Calculated properties

formula & space group & system & experimental value & functional & remark & ΔE$_{f}$ [eV per atom] \\
\hline
zinc-blende BP & F-43m & - & formation enthalpy -115 kJ/mol (give or take 0.024, from β-rhombohedral boron and white phosphorus, at 298 K, by fluorine combustion calorimetry) & DFT (PBEsol) & doubtful: it includes the strain energy of another functional's geometry & -0.44 \\
monoclinic Ti$_{5}$NiPd$_{2}$Si$_{8}$ & Pm, #6 & - & - & DFT (PBE) & - & -0.55 \\
monoclinic TaW$_{2}$Si$_{6}$ & C2/m, #12 & - & - & PET-OMat-S (machine-learned potential) & - & -0.35 \\
orthorhombic TiTaSi$_{4}$ & Amm2, #38 & - & - & PET-OMAD-S (machine-learned potential) & - & -0.55 \\
In4TeSeS2 & Cm & - & - & DFT (LDA) & doubtful: it includes the strain energy of another functional's geometry & -0.47 \\
Co2Ir2C & P4/mmm & - & - & PET-OMat-S (machine-learned potential) & - & 0.38 \\
monoclinic PtPdSe$_{2}$S$_{2}$ & P2$_{1}$/c, #14 & - & - & DFT (PBE) & doubtful: it includes the strain energy of another functional's geometry & -0.20 \\
monoclinic ordered Zr$_{0.5}$Ti$_{0.5}$Se$_{2}$ & P2/m, #10 & 2D slab, layer number N = 1 & - & PET-OMAD-S (machine-learned potential) & doubtful: it includes the strain energy of another functional's geometry & -1.20 \\
WMoS4 & Cm & - & - & r2SCAN+D3(BJ) & - & -1.02 \\
tetragonal Sr$_{2}$HfTiO$_{6}$ & P4/mmm, #123 & - & - & DFT (PBE) & doubtful: it includes the strain energy of another functional's geometry & -3.25 \\
Co2Ni3Si10 & Immm & - & - & DFT (PBEsol) & - & -0.54 \\
BN & P-6m2 & sheet, 1 layer & - & DFT (r2SCAN) & doubtful: it includes the strain energy of another functional's geometry & -1.40 \\